{"compound": "RbMg4P2Sb", "space_group": "P4/mmm", "method": "r²SCAN", "electron effective mass m* [m₀]": 0.38}
{"compound": "cubic Mn2CoGe", "space_group": "F-43m, #216", "method": "PBEsol+DMFT", "largest long-lived d-shell local moment in the paramagnetic state [Bohr magnetons]": 3.327, "max. instantaneous d moment [Bohr magnetons]": 3.528}
{"compound": "tetragonal LiZn2GaO4", "space_group": "I-42m, #121", "method": "r²SCAN", "mass per unit volume [g/cm^3]": 4.971, "mean NN distance [Å]": 1.904, "lattice parameter along the a axis [Å]": 4.515, "c-axis lattice parameter [Å]": 8.895, "mean distance d_avg of the 4 nearest atoms from the Ga site [Å]": 1.861}
{"compound": "monoclinic Sc4PTe4", "space_group": "C2/m, #12", "method": "r²SCAN", "lowest q = 0 optical phonon frequency ν_opt (minus sign if imaginary) [cm⁻¹]": 68.56}
{"compound": "tetragonal GaAl2N3", "space_group": "I4/mmm, #139", "system": "at a pressure of 5 GPa", "method": "HSE06", "calculated min. direct gap [eV]": 5.213, "experimental value": "GaAl2N3 (alloy, P63mc): band gap 4.87 eV (film, optical transmittance and reflectance)"}
{"compound": "YRhH6", "space_group": "R-3m", "method": "HSE06", "ΔE_f [eV atom⁻¹]": -0.51}
{"compound": "orthorhombic ZrTa3Si2", "space_group": "Fmm2, #42", "method": "r²SCAN", "V/N [Å³ per atom]": 16.7}
{"compound": "orthorhombic Sr2Ga3Ge", "space_group": "Pmm2, #25", "method": "HSE06", "calculated band gap E_g [eV]": 0.00}
{"compound": "rhombohedral CsRbSn2O3", "space_group": "R-3m, #166", "method": "SCAN+rVV10", "calculated min. direct gap [eV]": 1.260}
{"compound": "cubic MgZrCuAg", "space_group": "F-43m, #216", "method": "r²SCAN", "V/N [Å³ per atom]": 17.5}
{"compound": "arsenopyrite iron arsenide sulfide", "system": "at a pressure of 3 GPa", "method": "r²SCAN", "calculated band gap E_g [eV]": 0.83, "experimental value": "FeAsS (P21/c) at ambient pressure: band gap 0.78 eV"}
{"compound": "hexagonal Ti2NiPdGa2", "space_group": "P-6m2, #187", "system": "at a pressure of 12 GPa", "method": "r²SCAN", "lowest q = 0 optical phonon frequency ν_opt (minus sign if imaginary) [cm⁻¹]": 77.66}